Crystal, Symmetry, Case, Method, V/N [Å^3/atom], experiment
HfZrB₄, "P6/mmm, hexagonal", -, DFT-r2SCAN, 10.1, -
Ti₂P₂O₉, "P2₁/c, monoclinic", -0.8% uniaxial strain along [010], DFT-HSE06, 15.4, unstrained Ti2P2O9 (P-1): volume 14.88 Å³/atom (diffraction)
MnSi, Pm-3m, -, PET-OMat-S (machine-learned potential), 11.0, MnSi (P213): volume 11.84 Å³/atom (diffraction)
LiHfPtGa, "F4̄3m, cubic", -, DFT-HSE06, 15.3, -
HfNi8, I4/mmm, -, DFT-r2SCAN, 11.5, -
HfCoGe₂, "P4/nmm, tetragonal", -, DFT-PBEsol, 15.3, -
CdZn₂HgS₄, "I4̄, tetragonal", -, DFT-HSE06, 22.6, -
A15 V₃Ni, -, -, MEAM (force field), 13.1, -